{"formula": "IrCu", "sg": "P-6m2", "xc": "PET-OMat-S (machine-learned potential)", "remark": "without LO-TO splitting", "highest zone-center phonon [cm-1]": 233}
{"formula": "trigonal Se", "sg": "P3_121", "case": "+4.5% (0001) biaxial strain", "measured": "unstrained Se (P3121): a = 4.366, c = 4.954 Å (powder, X-ray diffraction reference card); unstrained Se (hexagonal, P3121): density = 4.8 g/cm³ (300 K)", "xc": "PBE+D3(BJ)", "lattice constant a [Å]": 4.244, "lattice constant c [Å]": 5.022, "density [g/cm³]": 5.023, "mean distance to the nearest neighbour [Å]": 2.423, "shortest distance from Se to its first shell of neighbours [Å]": 2.423, "longest distance from Se to its first shell of neighbours [Å]": 2.423}
{"formula": "orthorhombic InCuO", "sg": "Cmme", "xc": "SevenNet-0 (machine-learned potential)", "volume [Å³/atom]": 17.6}
{"formula": "rhombohedral ordered GeS0.5Se0.5", "sg": "R-3m", "xc": "PET-OMAD-S (machine-learned potential)", "volume [Å³/atom]": 20.2}
{"formula": "monoclinic ordered Ga0.2Al0.8As", "sg": "Cm", "xc": "DFT-PBEsol", "mean distance from the As site to its 4 nearest neighbours [Å]": 2.459}
{"formula": "CdZn3Se4", "sg": "Cm", "case": "at 12 GPa", "xc": "DFT-PBE", "mean electronic relative permittivity": 7.086, "long-wavelength refractive index (mean over directions)": 2.662}
{"formula": "Nb3Ru6Co2Ni", "sg": "Pmm2", "case": "at 12 GPa", "xc": "DFT-PBE", "volume [Å³/atom]": 13.3}
{"formula": "trigonal FePtNi", "sg": "P3m1", "case": "+1% (0001) biaxial strain", "xc": "optB86b-vdW", "volume [Å³/atom]": 13.0}